First-principles data

crystal & space group & case & measured & functional & remark & mean atomic volume [Å³/atom] \\
\hline
FeRuNi2Au4 & P4mm & 1 + 1 superlattice & - & r2SCAN & doubtful: the cells may be in different spin or electronic states, so their differences needn't come from the stated change & 14.8 \\
Ir$_4$GaSn$_2$Pb & P$\bar{6}$m2, No. 187 & superlattice period 1 + 1 & - & PET-OMat-S (machine-learned potential) & - & 19.6 \\
Zr$_4$RhAg & Cmmm, No. 65 & - & - & r2SCAN & - & 20.2 \\
SiGeS4 & P-3m1 & 1 + 1 superlattice & - & HSE06+D3 & - & 19.1 \\
SrSiO3 & Pm-3m & - & SrSiO3 (C2/c): volume = 14.92 Å³/atom (293 K, diffraction) & PBEsol & - & 9.8 \\
BaCu$_2$O$_2$ & I4$_1$/amd, No. 141 & - & volume = 16.48 Å³/atom (diffraction) & PBEsol & - & 16.1 \\
α-Ta2C & P-3m1 & - & volume = 13.77 Å³/atom (293 K, diffraction) & PBEsol & - & 13.6 \\
Ba$_3$PtAu$_8$ & R$\bar{3}$m, No. 166 & - & - & PET-OMat-S (machine-learned potential) & - & 23.6 \\
LaYN$_2$ & P4/nmm, No. 129 & superlattice period 4 + 4 & - & PBEsol & - & 16.3 \\
WRe$_4$Al & F$\bar{4}$3m, No. 216 & - & - & HSE06 & - & 15.6 \\
BaSrAu$_2$Si$_2$ & P$\bar{6}$m2, No. 187 & superlattice period 4 + 4 & - & SevenNet-l3i5 (machine-learned potential) & - & 26.5 \\
SrCaMgH$_6$ & P3m1, No. 156 & superlattice period 1 + 1 & - & LDA & - & 10.5 \\